Simulation summary

VMoC₂ (No. 164) by PBEsol → a 2.866 Å, cell length c 5.450 Å, crystal density 7.322 g cm⁻³, average nearest-neighbor distance 2.124 Å
NaTlO2 (R-3m) by r²SCAN → a 3.369 Å, cell length c 16.39 Å, crystal density 8.021 g cm⁻³, average nearest-neighbor distance 2.343 Å [expt.: a = 3.35, c = 16.5 Å (powder, diffraction)]
rock-salt AgBr (Fm-3m), at 2 GPa by PBEsol → a 5.609 Å, crystal density 7.069 g cm⁻³, average nearest-neighbor distance 2.804 Å, min. Br–1NN distance 2.804 Å, distance from Br to its farthest first-shell neighbor 2.804 Å, volumetric strain -3.361 % [expt.: AgBr (Fm-3m) at ambient pressure: density 6.48 g/cm³ (298 K); AgBr (rock salt, Fm-3m) at ambient pressure: a = 5.755 Å (298 K)]
titanium (No. 191), ε_[11̄00] = +1%, uniaxial by PBEsol → a 4.545 Å, cell length c 2.795 Å, crystal density 4.803 g cm⁻³, average nearest-neighbor distance 2.668 Å, min. Ti–1NN distance 2.604 Å, distance from Ti to its farthest first-shell neighbor 2.979 Å [expt.: unstrained Ti (P63/mmc): density 4.5 g/cm³ (298 K); unstrained Ti (ω, hP2, P6/mmm): a = 4.625, c = 2.813 Å (metastable, decompressed)]
nickel monoboride (No. 63), at 9 GPa by PBEsol → a 2.855 Å, b 7.249 Å, cell length c 2.941 Å, crystal density 7.584 g cm⁻³, average nearest-neighbor distance 1.918 Å, min. Ni–1NN distance 2.060 Å [expt.: NiB (Cmcm): a = 2.925, b = 7.396, c = 2.966 Å (diffraction, on the paper's own axes); NiB (CrB type, Cmcm) at ambient pressure: density 7.13 g/cm³]
ferroselite (iron diselenide), (100) plane strained biaxially by -1.2% by PBEsol → a 4.763 Å, b 5.626 Å, cell length c 3.506 Å, crystal density 7.557 g cm⁻³, average nearest-neighbor distance 2.312 Å, min. Fe–1NN distance 2.312 Å [expt.: FeSe2 (Pnnm): a = 4.783, b = 5.777, c = 3.579 Å (50 K, diffraction, on the paper's own axes); unstrained FeSe2 (ferroselite, Pnnm): density 7.21 g/cm³]
fluorite-type strontium chloride (No. 225), at 1.5 GPa by PBEsol → a 6.831 Å, crystal density 3.303 g cm⁻³, average nearest-neighbor distance 2.958 Å, min. Sr–1NN distance 2.958 Å, distance from Sr to its farthest first-shell neighbor 2.958 Å, volumetric strain -3.555 % [expt.: SrCl2 (C1 (fluorite or antifluorite type), Fm-3m) at ambient pressure: a = 6.98 Å; SrCl2 (fluorite, Fm-3m) at ambient pressure: density 3.052 g/cm³ (300 K, X-ray density)]
zinc-blende aluminum antimonide, at 4 GPa by PBEsol → a 6.024 Å, crystal density 4.519 g cm⁻³, average nearest-neighbor distance 2.609 Å, min. Al–1NN distance 2.609 Å, distance from Al to its farthest first-shell neighbor 2.609 Å, volumetric strain -6.256 % [expt.: AlSb (F-43m) at ambient pressure: a = 6.133 Å, density 4.28 g/cm³]
B1 sodium iodide by PBEsol → a 6.408 Å, crystal density 3.784 g cm⁻³, average nearest-neighbor distance 3.204 Å [expt.: a = 6.475 Å (rock salt), density 3.7 g/cm³ (single crystal, Tl-activated)]
tetragonal zinc difluoride, at 12 GPa by PBEsol → a 4.551 Å, cell length c 3.082 Å, crystal density 5.377 g cm⁻³, average nearest-neighbor distance 1.947 Å, min. F–1NN distance 1.947 Å, distance from F to its farthest first-shell neighbor 1.998 Å [expt.: ZnF2 (rutile, P42/mnm) at ambient pressure: a = 4.7, c = 3.13 Å; ZnF2 (tetragonal, P42/mnm) at ambient pressure: density 4.84 g/cm³]
hexagonal lithium peroxide (No. 194), (112̄0) plane strained biaxially by +1.5% by PBEsol → a 3.156 Å, cell length c 7.672 Å, crystal density 2.328 g cm⁻³, average nearest-neighbor distance 1.791 Å, min. Li–1NN distance 1.964 Å, distance from Li to its farthest first-shell neighbor 2.177 Å [expt.: unstrained LiO (P63/mmc): a = 3.142, c = 7.65 Å (experimental geometry quoted from Föppl); unstrained LiO (hexagonal, P63/mmc): density 2.31 g/cm³ (298 K)]
θ-tantalum mononitride (No. 187) by r²SCAN → a 2.936 Å, cell length c 2.885 Å, crystal density 15.03 g cm⁻³, average nearest-neighbor distance 2.226 Å, min. Ta–1NN distance 2.226 Å, distance from Ta to its farthest first-shell neighbor 2.226 Å [expt.: a = 2.94, c = 2.89 Å (single crystal, single-crystal XRD); TaN (hexagonal, P-62m): density 14.36 g/cm³ (theoretical (X-ray) density)]
cubic zirconium monocarbide by PBEsol → a 4.671 Å, crystal density 6.726 g cm⁻³, average nearest-neighbor distance 2.336 Å, mean bond length at the Zr site for 6-fold coordination 2.336 Å [expt.: a = 4.683 Å (NaCl type, 296 K), density 6.63 g/cm³ (298 K)]
alpha-quartz SiO2 (P3121), +2.4% uniaxial strain along [0001] by PBEsol → a 4.955 Å, cell length c 5.584 Å, crystal density 2.521 g cm⁻³, average nearest-neighbor distance 1.621 Å, min. Si–1NN distance 1.621 Å, distance from Si to its farthest first-shell neighbor 1.625 Å [expt.: unstrained SiO2 (quartz, P3121): a = 4.91, c = 5.394 Å; unstrained SiO2 (β-quartz (low-temperature form, trigonal), P3121): density 2.65 g/cm³ (293 K)]
hcp Zn (P63/mmc), +1.5% biaxial strain in the (11-20) plane by PBEsol → a 2.618 Å, crystal density 7.437 g cm⁻³, average nearest-neighbor distance 2.578 Å, min. Zn–1NN distance 2.578 Å, ε_zz (z normal to the (112̄0) plane) -0.568 % [expt.: unstrained Zn (P63/mmc): a = 2.665, c = 4.947 Å (293 K); unstrained Zn (hcp, P63/mmc): density 7.14 g/cm³ (293 K)]
InTe (Fm-3m) by PBEsol → a 6.159 Å, crystal density 6.893 g cm⁻³, average nearest-neighbor distance 3.079 Å, min. In–1NN distance 3.079 Å, distance from In to its farthest first-shell neighbor 3.079 Å [expt.: a = 6.154 Å (NaCl type, metastable, retained from high pressure, X-ray powder diffraction); InTe (I4/mcm): density 6.29 g/cm³ (298 K)]